DFT results

compound; space group; method; remark; energy of formation [eV per atom]; lab value
VLaSrO4; Cmcm, #63; DFT-HSE06; doubtful: it includes the strain energy of another functional's geometry; -3.11; -
CdZn2S2Se; R3m; DFT-PBEsol; -; -0.66; -
TiMg2SiN4; Pmc2_1, #26; DFT-PBEsol; -; -1.31; -
PtHfO4; I4_1md, #109; DFT-PBEsol; -; -2.06; -
PbZnMg; P6_3/mmc, #194; DFT (LDA); -; 0.05; -
AlZnAgPd; F-43m, #216; PET-OMat-S (machine-learned potential); -; -0.40; -
ScSbTe; P4/nmm; r2SCAN+SOC; -; -0.98; -
AlNb2C MAX phase; P6_3/mmc, #194; MACE-MPA-0 (machine-learned potential); -; -0.57; -
CdZn4La6Si; Cmmm, #65; DFT-PBEsol; -; -0.34; -
Al2YLa; Fm-3m, #225; PET-OMat-S (machine-learned potential); -; -0.39; -
Fe4CoMn3B4; Amm2; DFT-r2SCAN; -; -0.23; -
YLa3Ca2O8; Amm2, #38; MACE-MPA-0 (machine-learned potential); -; -3.10; -
AlCo2Ti; P4/mmm, #123; MACE-MPA-0 (machine-learned potential); -; -0.57; AlCo2Ti (Fm-3m): formation enthalpy = -220 kJ/mol (powder, 298 K, high-temperature direct synthesis calorimetry)
CdAuCaGe2; I-4m2, #119; TM; doubtful: it includes the strain energy of another functional's geometry; -0.37; -
Hg2Pb3S2Te3; Cm, #8; DFT-r2SCAN; doubtful: it includes the strain energy of another functional's geometry; -0.35; -
Nb3C2; P4/mbm, #127; DFT-HSE06; -; -0.30; -
RuLaGeSi; P2_1/m, #11; DFT-r2SCAN; -; -0.91; -
ZrIn3La3Te8; R-3m, #166; PET-OMAD-S (machine-learned potential); -; -0.89; -
La2SnBr2; R-3m; rVV10; -; -1.59; -
Au8SF6; R-3, #148; DFT-r2SCAN; -; -0.54; -
Pt2ZrSe5Te; Cm, #8; rev-vdW-DF2; -; -0.60; -
Hf2ZrS3Te3; P3m1; SG4; doubtful: it includes the strain energy of another functional's geometry; -1.16; -
Mn3Ir13; Amm2; DFT-HSE06; "not the ground state; doubtful"; -0.12; -
ZrSnO3; P4mm, #99; DFT (LDA); doubtful: it includes the strain energy of another functional's geometry; -2.71; -